We ran PET-OMAD-S (machine-learned potential) on orthorhombic ordered WGe0.5Si1.5 in #38 (+3% biaxial strain in the (100) plane) and found that its cell volume per atom is 14.4 A^3/atom.

We ran r2SCAN on orthorhombic TiW2NbO8 in #47 (+1% uniaxial strain along [010]) and found that its cell volume per atom is 11.2 A^3/atom.

When rhombohedral Cs2O in #166 (-3% biaxial strain in the (0001) plane) is calculated with PBE, the cell volume per atom is 37.7 A^3/atom. When unstrained Cs2O (R-3m) is measured, the volume is 33.10 Å³/atom (diffraction).

When beta-Li3PO4 in #31 is calculated with PET-MAD-S 1.6 (machine-learned potential), the cell volume per atom is 9.6 A^3/atom. In the lab, it shows a volume of 9.72 Å³/atom (diffraction).

We ran PBE+D3(BJ) on orthorhombic Hg2TeO3 in #28 and found that its cell volume per atom is 20.0 A^3/atom. Measurements on it find a volume of 19.69 Å³/atom (diffraction).

When wurtzite ZnS in P63mc is calculated with PBE, the cell volume per atom is 20.2 A^3/atom. In the lab, it shows a volume of 19.81 Å³/atom (diffraction).

When tetragonal ordered Ta0.5Nb0.5Ru in #123 is calculated with PET-OMAD-S (machine-learned potential), the cell volume per atom is 15.6 A^3/atom.

We ran PBE on orthorhombic Ge2BiSb3S8 in #21 and found that its cell volume per atom is 24.3 A^3/atom.

When Ni8Ge3Si in Imm2 (at 12 GPa) is calculated with PBEsol, the cell volume per atom is 10.7 A^3/atom.

We ran MACE-MPA-0 (machine-learned potential) on tetragonal Pb2NbSnO6 in #87 and found that its cell volume per atom is 14.0 A^3/atom.

When B2 RhAl in Pm-3m is calculated with PBEsol, the cell volume per atom is 13.1 A^3/atom.

We ran PBEsol on V3S4 in C2/m and found that its cell volume per atom is 14.8 A^3/atom. Measurements on it find a volume of 15.62 Å³/atom (diffraction).

We ran RPBE on rutile MgF2 and found that its cell volume per atom is 12.1 A^3/atom. As measured, MgF2 (P42/mnm) has a volume of 10.73 Å³/atom (diffraction).

When orthorhombic In2GaNAs2 in #44 is calculated with SevenNet-0 (machine-learned potential), the cell volume per atom is 22.5 A^3/atom.

When hexagonal TiMo3S8 in #187 is calculated with PBE+D3(BJ), the cell volume per atom is 17.5 A^3/atom.

We ran PET-OMAD-S (machine-learned potential) on HfSiC2 in P63mc and found that its cell volume per atom is 13.0 A^3/atom.

We ran MACE-MPA-0 (machine-learned potential) on rhombohedral Zn3CdSnSiO8 in #160 and found that its cell volume per atom is 11.7 A^3/atom.

We ran MACE-MPA-0 (machine-learned potential) on monoclinic AlPO4 in #4 and found that its cell volume per atom is 16.4 A^3/atom. As measured, AlPO4 (P3221) has a volume of 12.88 Å³/atom (298 K, diffraction).

When orthorhombic Ba2CaSn3O9 in #38 is calculated with rigid-ion Morse (force field) (remark: doubtful), the cell volume per atom is 13.7 A^3/atom.

We ran PBE on wurtzite GaAs in #186 and found that its cell volume per atom is 23.7 A^3/atom. Experimentally, GaAs (F-43m) has a volume of 22.59 Å³/atom (diffraction).

When monoclinic In2GaAlO6 in #8 (+1.5% biaxial strain in the (001) plane) is calculated with PBEsol, the cell volume per atom is 11.9 A^3/atom.

We ran MACE-MPA-0 (machine-learned potential) on tetragonal Mn6IrNi in #123 and found that its cell volume per atom is 11.9 A^3/atom.

We ran PBEsol on trigonal Ta4CN in #157 (+0.5% biaxial strain in the (0001) plane) and found that its cell volume per atom is 13.4 A^3/atom.

When hexagonal HfV5N6 in #187 is calculated with PBE, the cell volume per atom is 9.1 A^3/atom.

When MoWS4 in P-6m2 (+1% biaxial strain in the (0001) plane) is calculated with GFN1-xTB (tight binding) (remark: doubtful: it relaxed to a cell whose proportions differ from the given one's by over 8%), the cell volume per atom is 17.6 A^3/atom.

We ran PBEsol on tetragonal Ba2TaSnO6 in #123 and found that its cell volume per atom is 13.9 A^3/atom.

We ran PBEsol on GeSi3O8 in P-4 (+0.5% biaxial strain in the (001) plane) and found that its cell volume per atom is 15.3 A^3/atom.

When tetragonal Zn3SiO5 in #129 is calculated with rigid-ion Morse (force field), the cell volume per atom is 10.4 A^3/atom.

When hexagonal CeNiSn in #194 is calculated with PET-OMat-S (machine-learned potential), the cell volume per atom is 22.1 A^3/atom. In the lab, CeNiSn (Pnma) shows a volume of 21.77 Å³/atom (diffraction).

When tetragonal Li2SrNb2O7 in #139 (-1% biaxial strain in the (001) plane) is calculated with PBEsol, the cell volume per atom is 11.6 A^3/atom. Measurements on unstrained Li2SrNb2O7 (I4/mmm) find a volume of 11.76 Å³/atom (diffraction).

We ran SevenNet-l3i5 (machine-learned potential) on orthorhombic Pb2ZrTiO6 in #38 and found that its cell volume per atom is 14.5 A^3/atom.

We ran PET-OMAD-S (machine-learned potential) on Ti3C2Ge in P63/mmc and found that its cell volume per atom is 12.0 A^3/atom.